First-principles data

## Ba2UMnS6 (Fm-3m, #225), +1.5% uniaxial strain along [110]
HSE results
theoretical Eg: 1.29 eV

## SrAuAs (P-6m2, #187), -1.2% biaxial strain in the (0001) plane
LDA (VWN) results
theoretical Eg: 0.00 eV

## CsIF2 (R-3m)
DD-r2SCANH results
theoretical Eg: 6.22 eV

## Pb4GeS2Se3 (R-3m), -0.5% biaxial strain in the (11-20) plane
HSE results
theoretical Eg: 0.61 eV

## Zr2VSSe5 (P3m1, #156)
sX-LDA results
theoretical Eg: 0.00 eV

## Pb2FeNbO6 (Fm-3m)
optB86b-vdW+SOC results
remark: not the ground state
theoretical Eg: 0.00 eV
measured: PbFe0.5Nb0.5O3 (perovskite, Cm): band gap 2.67 eV (ceramic)

## Fe5Co6Ga (Cmmm, #65)
PBEsol+DMFT results
theoretical Eg: 0.00 eV

## Lu2Si2S7 (C2/m)
HSE results
theoretical Eg: 2.56 eV

## Sc4SbTe4 (C2/m), +2% uniaxial strain along [001]
HSE results
theoretical Eg: 0.00 eV

## AgVF6 (R-3, #148)
HSE results
theoretical Eg: 2.17 eV

## NbW4CrN6 (P-6m2, #187), no spin
DFT-LDA results
theoretical Eg: 0.00 eV

## PtZrSe3Te (Pm, #6)
HSE results
remark: doubtful
theoretical Eg: 0.30 eV

## Ag3InAl2Se6 (I212121)
HSEsol results
theoretical Eg: 1.64 eV

## HfTi3N2 (P4mm), +2.25% uniaxial strain along [001]
HSE results
theoretical Eg: 0.00 eV

## Cu2AlBSe4 (I-4)
HSE results
theoretical Eg: 2.67 eV

## TiHfCN (P4/mmm, #123)
GGA-PBEsol results
theoretical Eg: 0.00 eV

## ordered YSi0.5Ge0.5 (Amm2, #38)
HSE results
theoretical Eg: 0.00 eV

## 1T''-vanadium(IV) telluride, +3.6% shear strain between [100] and [010]
DFT-LDA results
theoretical Eg: 0.00 eV

## FeAg2ZnO4 (P2/m, #10), spins up-up-down
BEEF-vdW results
theoretical Eg: 0.19 eV

## ordered Cd0.75Zn0.25S0.75Te0.25 (P3m1, #156), at 4 GPa
GGA-PBEsol results
theoretical Eg: 0.00 eV

## calcite-type aluminium orthoborate
HSE results
theoretical Eg: 7.95 eV

## Zr4HfWN6 (C2/m, #12)
HSE results
theoretical Eg: 0.00 eV

## Sr2AgBi (P4/mmm), started as P4/mmm (form 1)
HSE12s results
theoretical Eg: 0.00 eV

## GaAl2Sb3 (P3m1), P3m1 order with 33% unlike pairs
HSE results
theoretical Eg: 0.99 eV